First-principles data

According to PBE+D3, In2NSb (R3m) has a calculated energy gap of 0.00 eV.

According to PBE0@PBE, a sheet of ZrNCl (-1.5% uniaxial strain in its plane, at right angles to a shortest lattice vector) has a calculated energy gap of 3.80 eV.

According to AM05, cubic FeNi (Pm-3m) (with the lattice vectors of FePd) has a calculated energy gap of 0.00 eV.

According to GW (G0W0 from LDA), WMoTe4 (P-6m2) (+1.5% biaxial strain in the (0001) plane) has a calculated energy gap of 0.95 eV.

At the HSE06@PBE level, cubic trizirconium tetranitride (I-43d) shows a calculated energy gap of 2.74 eV. As measured, Zr3N4 (cubic Th3P4 type, I-43d) has a band gap of 1.6 eV (direct; spectroscopy combined with theory, soft X-ray spectroscopy).

At the DFT (PBEsol) level, monoclinic ordered MoSi₀.₅Ge₁.₅ (Pm) (+1% (001) biaxial strain) shows a calculated energy gap of 0.00 eV.

At the optB86b-vdW level, CoPd3GeSi3 (Pm) shows a calculated energy gap of 0.00 eV.

At the DFT (LDA) level, trigonal GaBP₂ (P3m1) shows a calculated energy gap of 0.24 eV.

According to GW (G0W0 from PBE), cubic PbTiO3 (Pm-3m) has a calculated energy gap of 2.83 eV.

At the DFT (PBE) level, rock-salt SnTe (Fm-3m) (remark: doubtful: so small a gap may close between the k-points) shows a calculated energy gap of 0.02 eV. Experiment gives it a band gap of 0.2 eV.

At the HSE03 level, tetragonal TiSnS₄ (I-4) (+3% [001] uniaxial strain) shows a calculated energy gap of 1.61 eV.

At the HSE06@PBE level, W2Se3Te (P3m1) (+3% biaxial strain in the (0001) plane, other dimensions held) shows a calculated energy gap of 0.99 eV.

According to r²SCAN+D3(BJ), beta-trilithium nitride has a calculated energy gap of 1.79 eV. Measurements on Li3N (P6/mmm) find a band gap of 2.2 eV (300 K).

At the HSE06@PBE level, bridgmanite (MgSiO3) (Pnma) (-0.75% uniaxial strain along [100]) shows a calculated energy gap of 7.93 eV. Measurements on unstrained MgSiO3 (enstatite, Pbca) find a band gap of 8.8 eV (300 K, normal-incidence specular reflectance).

According to DFT (PBEsol), cubic tetrairon mononitride (Pm-3m) has a calculated energy gap of 0.00 eV.

At the HSE06@PBE level, an isolated sheet of AsSbSTe₂ (both in-plane lattice constants changed by +1.5%) (remark: doubtful: the k-points may have missed a band edge, or a crossing of bands) shows a calculated energy gap of 1.31 eV.